RbInBiH in P3m1; RPA@r2SCAN; ΔE$_{f}$: -0.28 eV atom⁻¹
Co2SbO6 in P-31m; DFT-HSE06; magnetization M: 0.11 Bohr magnetons per atom
WIrNi$_{4}$ in F$\bar{4}$3m; WC (remark: doubtful: it includes the strain energy of another functional's geometry); ΔE$_{f}$: -0.11 eV atom⁻¹
Zn$_{4}$S$_{2}$SeTe in P3m1; Stillinger-Weber (force field); volume per atom: 22.9 Å3/atom
ZrIrNiSn in R3m, -2.4% [11$\bar{2}$0] uniaxial strain; LDA (VWN); computed electronic band gap: 0.00 eV
β-silver aluminate, +0.5% isotropic strain within the (001) plane; PET-MAD-S 1.6+D3(BJ) (machine-learned potential); volume per atom: 12.7 Å3/atom [expt.: unstrained AgAlO2 (Pna21): volume 12.73 Å³/atom (diffraction)]
W2MoSiC4 in P3m1, P3m1 order with 10% unlike pairs; PET-MAD-S 1.6 (machine-learned potential); energy measured from that of the P3m1 ordering with an unlike-pair fraction of 20%: -46.80 meV/atom
Ni$_{4}$Sn$_{3}$Sb in C2/m; SevenNet-l3i5 (machine-learned potential); bulk modulus: 116 GPa
NbNi$_{5}$ in C2/m; DFT-PBEsol; Debye characteristic temperature from elastic data: 465.7 K
SrCaCr2O8 in I-4m2; DFT-HSE06; ΔE$_{f}$: -2.20 eV atom⁻¹
NbRuFeIn in F-43m, +3% biaxial strain in the (001) plane; LAK; volume per atom: 16.4 Å3/atom
HfZrMo$_{2}$Si$_{2}$ in Pmn2$_{1}$; r2SCAN+SOC; mean density of states in a window of roughly ±0.4 eV centred on E$_{F}$: 0.421 states/eV per atom
Hg$_{4}$SnSe$_{5}$ in R$\bar{3}$m, cell parameters taken from Pb$_{4}$SnSe$_{5}$; DFT-HSE06; computed electronic band gap: 0.00 eV
Ba2MoO5 in I4mm; DFT-HSE06; ΔE$_{f}$: -2.59 eV atom⁻¹
Cd2HfZrN4 in P2/m; DFT-PBEsol (remark: doubtful); hole effective mass (harmonic mean over directions): 0.595 m_0
CaPbTeO6 in P312, on the lattice of SrPbTeO6; r2SCAN+D3(BJ); m$_{e}$*: 0.42 m_0
ordered Ge$_{0.5}$Sn$_{0.5}$O$_{2}$ in C2, at 2.5 GPa; HSE06@PBE; computed minimum vertical band gap: 3.178 eV
NbPt$_{3}$S$_{8}$ in P$\bar{3}$m1, +1.2% isotropic strain within the (0001) plane; v2-sregTM; mean density of states in a window of roughly ±0.4 eV centred on E$_{F}$: 0.207 states/eV per atom
GaAl$_{3}$BN$_{5}$ in R3m, cell parameters taken from InAl$_{3}$BN$_{5}$; DFT-PBEsol; hole effective mass (harmonic mean over directions): 0.631 m_0
MnCoPt$_{2}$Ni$_{2}$ in P2; DFT-PBEsol; average Co-site bond length (12 nearest neighbors): 2.570 Å
UAuC$_{2}$ in P4/nmm; DFT-PBEsol; ΔE$_{f}$: 0.42 eV atom⁻¹
YAgAl in P63/mmc; DFT-r2SCAN (remark: doubtful: the average over energy may be far from the value at the Fermi level itself, and can even change the other way); mean density of states in a window of roughly ±0.2 eV centred on E$_{F}$: 0.543 states/eV per atom
PbGe$_{2}$Si$_{5}$ in Pmm2, +2.4% [001] uniaxial strain; DFT-r2SCAN; computed electronic band gap: 0.00 eV
Nb$_{2}$CoIrPd$_{8}$ in P$\bar{4}$m2; DFT-PBEsol; maximum atom-resolved spin moment: 1.882 Bohr magnetons